Crystal & Symmetry & System & Method & Remark & Volume [A^3/atom] & experimental value \\
\hline
AlScTa$_{2}$O$_{8}$ & No. 3 & uniaxial strain ∥ [001]: +1% & DFT (PBEsol) & - & 10.9 & - \\
Pb$_{3}$Si$_{5}$ & No. 21 & - & PET-MAD-S 1.6 (machine-learned potential) & - & 22.1 & - \\
BaSnGe$_{3}$O$_{9}$ & No. 188 & +1.2% biaxial strain parallel to (10$\bar{1}$0) & MACE-MPA-0 (machine-learned potential) & - & 16.0 & unstrained BaSnGe3O9 (P-6c2): volume 15.04 Å³/atom (diffraction) \\
Ta$_{3}$Nb$_{4}$N$_{7}$ & No. 12 & P = 3 GPa & DFT (PBEsol) & - & 10.4 & - \\
RhCo & No. 187 & - & DFT (PBEsol) & - & 12.3 & - \\
Zn$_{2}$SSe & No. 115 & - & DFT-LDA & - & 19.9 & - \\
Cd3ZnSe2Te2 & P3m1 & - & SevenNet-l3i5+D3(BJ) (machine-learned potential) & - & 30.1 & - \\
Cd$_{2}$STe & No. 156 & - & PBE+D3(BJ) & - & 29.8 & - \\
SnGe$_{3}$Se$_{2}$Te$_{2}$ & No. 6 & -2% biaxial strain parallel to (001) & rev-vdW-DF2 & - & 25.7 & - \\
LuNi$_{2}$ Laves phase & - & uniaxial strain ∥ [001]: +1.6% & PET-OMAD-S (machine-learned potential) & - & 14.3 & unstrained LuNi2 (Fd-3m): volume 14.69 Å³/atom (diffraction) \\
KSn$_{2}$Cl$_{5}$ & No. 140 & - & r2SCAN meta-GGA & - & 28.1 & - \\
FeCo2 & P-6m2 & -2.4% biaxial strain in the (0001) plane & DFT (PBEsol) & doubtful & 9.7 & - \\
2H-WTe2 & P63/mmc & - & DFT-LDA & - & 23.9 & - \\
hcp Hf & - & uniaxial strain ∥ [11$\bar{2}$0]: +2% & r2SCAN meta-GGA & - & 22.4 & unstrained Hf (P63/mmc): volume 22.38 Å³/atom (diffraction) \\
BaIn$_{4}$Ge$_{3}$ & No. 123 & - & DFT (PBE) & - & 27.8 & - \\
Ge$_{3}$Si$_{13}$ & No. 6 & +1.5% biaxial strain parallel to (001) & DFT (PBE) & - & 21.6 & - \\